| Formula | Space group | Case | Method | Calculated bandgap [eV] | expt. |
|---|---|---|---|---|---|
| LaI5 | I4122, No. 98 | - | DFT (r2SCAN) | 1.7 | - |
| Gd3BrCl5 | P-3m1, No. 164 | - | r2SCAN+rVV10 | 0.6 | - |
| ordered Cs0.5Na0.5I | P4/nmm, No. 129 | - | hybrid DFT (HSE06) | 4.3 | - |
| Nb3PS3 | P63/m | - | DFT (r2SCAN) | 0.0 | - |
| PbU2O4F4 | C2/m | - | r2SCAN+rVV10 | 1.2 | - |
| Ga2TlClF6 | Pc, No. 7 | - | hybrid DFT (HSE06) | 4.9 | - |
| S | P3121 | - | r2SCAN+D4 | 2.2 | S (native sulfur, Fddd): band gap = 2.6 eV (approximate) |
| rock-salt lutetium nitride | - | - | hybrid DFT (HSE06) | 0.9 | band gap = 1.6 eV (rock-salt) |
| MoLuBO6 | P21, No. 4 | - | hybrid DFT (HSE06) | 4.2 | - |
| delafossite CuGaO2 | R-3m | no spin | DFT (r2SCAN) | 1.3 | CuGaO2 (R-3m): band gap = 2.55 eV (powder, optical absorption) |
| SnAg2Br6 | R-3, No. 148 | - | hybrid DFT (HSE06) | 2.0 | - |
| CrPSe2S | Fdd2, No. 43 | - | DFT-PBE | 0.5 | - |
| cubic magnesium hexafluorozirconate | - | - | an optimally tuned hybrid with spin-orbit coupling | 12.9 | - |
| K2PtI6 | P4/mnc | - | r2SCAN+rVV10 | 1.0 | band gap = 1.36 eV (powder) |
| TiTlCl3 | C2/c, No. 15 | - | r2SCAN+U+rVV10 | 2.0 | - |
| CrMnSi | P3m1 | - | DFT-PBEsol | 0.0 | - |